{"compound": "ordered AlSe0.25S0.75", "space_group": "P3m1", "method": "HSE06@PBE", "calculated band gap [eV]": 2.05}
{"compound": "rhombohedral CrCl3", "space_group": "R-3", "system": "-2.25% uniaxial strain along [11-20], other dimensions held", "method": "vdW-DF-C09", "maximum local spin moment [μ_B]": 2.812, "experimental value": "CrCl3 (R-3): ordered moment 2.86 μB (for Cr, at 5.5 K, by neutron diffraction, on a single crystal)"}
{"compound": "barium strontium titanium oxide Ba2SrTi3O9", "space_group": "P-3m1", "method": "r²SCAN+rVV10", "average electron effective mass [m₀]": 0.62}
{"compound": "D022 niobium trialuminide", "space_group": "I4/mmm", "method": "DFT (PBEsol)", "remark": "without LO-TO splitting", "ω_max(Γ) [cm⁻¹]": 360}
{"compound": "Pd3La3TlGa2 intermetallic", "space_group": "P-6", "method": "DFT (r2SCAN)", "DOS within ~0.2 eV of E_F [states/eV per atom]": 0.646}
{"compound": "ordered Ga1.5Al0.5O3", "space_group": "R3", "method": "DFT (PBEsol)", "unit cell dimension a [angstrom]": 4.948, "unit-cell edge length c [angstrom]": 13.34, "ρ_calc [g/cm3]": 5.849, "nearest-neighbor distance averaged over all atoms [angstrom]": 1.908, "shortest center-to-vertex distance in the Ga coordination polyhedron [angstrom]": 1.922, "largest Ga–ligand distance in the first coordination shell [angstrom]": 2.100}
{"compound": "ScSbO4", "space_group": "I4_1/amd", "method": "MACE-MPA-0 (machine-learned potential)", "heat of formation [eV per atom]": -2.26}
{"compound": "ordered Ta0.5Nb0.5N", "space_group": "Cm", "system": "ε_[001] = +2.4%, uniaxial", "method": "DFT (PBEsol)", "DOS within ~0.4 eV of E_F [states/eV per atom]": 0.135, "ΔE vs. the undeformed cell [meV/atom]": 8.624, "uniaxial normal stress (compression negative) [GPa]": 10.19}